BiTeI, sheet, under +0.75% of biaxial strain in its plane / DFT (PBE) (remark: doubtful) / ionization potential 5.70 eV
InGaP$_2$ in #156, point defect $\mathrm{Hg_{Ga}}$, 1 of 9 replaced / DFT (PBEsol) / a-axis lattice constant 3.997 Å / lattice parameter c 6.611 Å / average bond length at the dopant site (4 nearest neighbors) 2.527 Å / volume change per atom 0.818 %
(100)-oriented Si$_2$CGe surface in #31, t$_{film}$ = 6.8 Å / DFT (PBEsol) / γ$_{surf}$ 1.26 J m⁻²
AgLiSe in #216 / HSE06 hybrid DFT / calculated E$_{gap}$ 1.20 eV
Ta$_2$O$_5$ (tantalum pentoxide) in #59 / HSE06@PBE / calculated minimum direct band gap 4.546 eV; vs lab value: Ta2O5 (Amm2): band gap = 4.0 eV (powder, diffuse reflectance)
(111)-oriented L12 Pt$_3$Zn surface, t$_{film}$ = 6.7 Å / DFT-LDA / work function φ 5.59 eV
gallium antimonide-I / DFT (PBE) / polycrystalline shear wave velocity 2.333 km/s / θ$_D$ from elastic constants 247.7 K; vs lab value: transverse speed of sound = 2.52 km/s, Debye temperature = 267 K (sphalerite, 298 K)
chalcopyrite copper gallium diselenide / HSEsol / calculated E$_{gap}$ 1.02 eV; vs lab value: band gap = 1.7 eV (chalcopyrite)
Zn$_5$S$_2$Se$_2$Te in #44 / Stillinger-Weber (force field) (remark: without LO-TO splitting) / highest optical phonon frequency at Γ 432 cm-1
(111)-oriented Cu3Au-type MnNi$_3$ surface, t$_{film}$ = 4.0 Å / DFT-LDA / work function φ 4.85 eV
K$_3$NaTe$_2$O$_8$ in #164 / DFT (PBEsol) / atomic volume 17.5 Å³ per atom
Mg$_4$H$_2$O$_5$ in #164, two-dimensional structure, 1 monolayer / PBE+D3(BJ) / cleavage energy E$_{cl}$ 0.75 J m⁻²
InGaS$_2$ in #160, two-dimensional structure, 4 layers thick / r²SCAN+D3(BJ) (remark: doubtful) / ionization potential 5.14 eV
YSc2N3 in C2/c / DFT (PBEsol) / calculated energy separation between the highest filled and lowest empty states 0.000 eV
LaYSc2O6 in I-42m / SevenNet-l3i5 (machine-learned potential) / atomic volume 13.0 Å³ per atom
In$_4$AlGaP$_6$ in #1 / DFT (PBEsol) / formation enthalpy -0.28 eV/atom